Computed values

HSE06 predicts that KNa4LiAlAs3 in P-1 has a calculated least direct gap of 1.53 eV.
r2SCAN predicts that Fe3Al2Si3 in P-1 has a net magnetic moment of 0.00 μB/atom.
r2SCAN+U predicts that Sr6PbFe4O10Cl6 in P-4m2 has a largest atomic moment of 3.78 μB, a magnetisation of 0.00 T and a lead of parallel spins over the best other order of -300 meV per magnetic atom.
r2SCAN predicts that Ca6Ta7N14 in P63/m has a net magnetic moment of 0.00 μB/atom.
r2SCAN predicts that BiHgZnBF4 in C2 has a net magnetic moment of 0.00 μB/atom.
linear response in r2SCAN gives CaInSi in P3m1 (spin-orbit: if heavy) an electron-phonon coupling λ of 1.00.
optB86b-vdW predicts that GeSe (germanium(II) selenide) in C2/m has a net magnetic moment of 0.00 μB/atom.
r2SCAN+rVV10 predicts that MgP2 in Pna21 has a formation energy of -0.46 eV/atom.
r2SCAN with spin-orbit coupling gives Rh6VO4(PO4)5 in Amm2 a spin splitting at the valence edge in r2SCAN of 2 meV, a linear coefficient of the valence edge's spin splitting in r2SCAN of 0.06 eV Å, a share of Rashba's pattern in the valence edge's spins in r2SCAN of 63 %, a share of the valence edge's spins on one axis in r2SCAN of 98 % and an overall share of the valence edge's spins on one axis in r2SCAN of 98 %.
Boltzmann equation in r2SCAN, with Y's mass set to 175 predicts that PbYBi3Si3O13 in P63 (temperature: 300, mass of: Y, mass: 175.0) has a mean lattice thermal conductivity at 300 K by the Boltzmann equation in r2SCAN, with one element's mass changed of 1.00 W/(m K), a lattice thermal conductivity in its best direction at 300 K by the Boltzmann equation in r2SCAN, with one element's mass changed of 1.02 W/(m K), a lattice thermal conductivity in its worst direction at 300 K by the Boltzmann equation in r2SCAN, with one element's mass changed of 0.99 W/(m K), a ratio of the best direction's lattice thermal conductivity to the worst's at 300 K by the Boltzmann equation in r2SCAN, with one element's mass changed of 1.03, a mean lattice thermal conductivity with one isotope of each element at 300 K by the Boltzmann equation in r2SCAN, with one element's mass changed of 1.00 W/(m K) and a mean width of the phonons, as a share of their frequency, at 300 K by the Boltzmann equation in r2SCAN, with one element's mass changed of 5.62 %.
r2SCAN, from the Fermi surface predicts that AgTe4 in R-3m has a mean plasma frequency in r2SCAN of 6.45 eV.
r2SCAN gives LiAuAl2 in Fm-3m a root-mean-square Fermi velocity of 8.66 10⁵ m/s, a plasma frequency along a of 4.75 eV, a plasma frequency along b of 4.75 eV and a plasma frequency along c of 4.75 eV.
r2SCAN predicts that a (100)-oriented surface of Ba2Pd in I41/amd has a surface energy of 0.36 J/m2.
at 0 K, r2SCAN gives La2AcTa3O12 in Cmc21 a largest clamped Pockels coefficient r of 17.08 pm/V, a clamped n³r in the best direction of 173.6 pm/V and a largest clamped n³r over the permittivity along the field of 3.62 pm/V.
HSE06 gives CuCd3AlTe5 in P1 a calculated least direct gap of 1.69 eV.
In experiments on Al0.8In0.2N (alloy, P63mc), the band gap is 4.24 eV (film, along c, 300 K, spectroscopic ellipsometry). HSE06 gives InAl4N5 in Cc a calculated band gap of 4.13 eV.
Meep, on r2SCAN with the gap of HSE06 predicts that MoSi2N4 in P63/mmc has a wire-grid extinction ratio at 248 nm of 20.6 dB and a wire-grid transmittance at 248 nm of 48 %.
r2SCAN gives a (201)-oriented surface of Ca2Al3Si5 in Pm a surface energy of 0.70 J/m2.
PBEsol+U gives Ba3BiFeTi3O12 in R3m a least principal strain coefficient in a field along the polar axis of 4.3 pC/N, a largest coupling of a shear thickness vibration of 32.7 %, a largest transverse coefficient e31,f of a clamped film of 3.31 C/m² and a largest harvesting figure e31,f²/ε of 21.9 GPa.
r2SCAN gives a (100)-oriented surface of Na2W2O5N in P4/mmm a surface energy of 1.18 J/m2.
r2SCAN predicts that CrFe3Si2 in P-3m1 has a largest atomic moment of 2.00 μB, a magnetisation of 0.00 T and a lead of parallel spins over the best other order of -46 meV per magnetic atom.
Boltzmann equation in the hybrid HSE06 predicts that ScCuZnP2 in P3m1 (temperature: 300) has a mean lattice thermal conductivity at 300 K by the Boltzmann equation in HSE06 of 4.24 W/(m K), a lattice thermal conductivity in its worst direction at 300 K by the Boltzmann equation in HSE06 of 3.06 W/(m K), a ratio of the best direction's lattice thermal conductivity to the worst's at 300 K by the Boltzmann equation in HSE06 of 1.58, a mean width of the phonons, as a share of their frequency, at 300 K by the Boltzmann equation in HSE06 of 2.26 % and a share of the lattice thermal conductivity that is tunnelling between modes at 300 K by the Boltzmann equation in HSE06 of 3.12 %.
r2SCAN+rVV10 gives 2H-vanadium(IV) telluride in P63/mmc a density of 6.47 g/cm³, an energy above competing phases of 136 meV/atom and a cohesive energy of 3.72 eV/atom.
AMSET without the carriers' screening of phonons (r2SCAN's bands fitted to HSE06's, with spin-orbit coupling) gives Ge2Te3 in R-3 (temperature: 600, bands: hse06, carriers: electrons, doping: 19) a share of polar phonons in the pure crystal's scattering of electrons at 600 K of 69 %, a rate at which polar phonons scatter electrons in the pure crystal at 600 K of 27.6 per ps and a Seebeck coefficient with 10¹⁹ electrons per cm³ at 600 K by AMSET of -451 μV/K.
an index that was given by hand predicts that CuNbO3 in R3c (gap: HSE06, wavelength: 193, period: 100, width: 30, height: 150) (remark: with an index that was given by hand) has a wire-grid extinction ratio at 193 nm of 45.1 dB, a wire-grid transmittance at 193 nm of 28 %, a film's refractive index n at 193 nm of 2.24 and a film's extinction coefficient k at 193 nm of 1.11.
r2SCAN gives PdGe2 in Fm-3m a root-mean-square Fermi velocity of 9.92 10⁵ m/s, a plasma frequency along a of 6.90 eV, a plasma frequency along b of 6.90 eV and a plasma frequency along c of 6.90 eV.
DD-r2SCANH with spin-orbit coupling gives Mg2GeSe4 in I-42m an excess of the least direct gap over the band gap by DD-r2SCANH of 0.25 eV.
r2SCAN, at 300 K with vibrations gives NiGe2O6 in P42/mnm a volume at 300 K with vibrations by r2SCAN of 9.20 Å³ per atom.
DD-RSH-CAM with spin-orbit coupling predicts that ordered In0.25Al0.75Sb in P-43m has a calculated excess of the least direct gap over the band gap by DD-RSH-CAM of 0.00 eV.
r2SCAN with independent particles and HSE06's gap, at 589 nm gives Cu2SnSiS4 in P3121 (gap: HSE06, wavelength: 589, thickness: 500) a refractive index at 589 nm, if that lies below the direct gap of 2.95 and a birefringence at 589 nm, if that lies below the direct gap of 0.095.
r2SCAN gives Re2Os7Pt in P-6m2 a shear modulus of 229 GPa and a Young's modulus of 578 GPa.
a sum over the Fermi surface (r2SCAN on LDA's structure, without spin-orbit coupling) predicts that TlSb2O6 in P-31m has a root-mean-square Fermi velocity of 3.75 10⁵ m/s, a resistivity times mean free path of 27.9 10⁻¹⁶ Ω m², a resistivity times mean free path, along the best axis of 21.8 10⁻¹⁶ Ω m², a resistivity times mean free path, along the worst axis of 32.4 10⁻¹⁶ Ω m² and a spin polarisation of the current, negative for the minority spin of 0.00 %.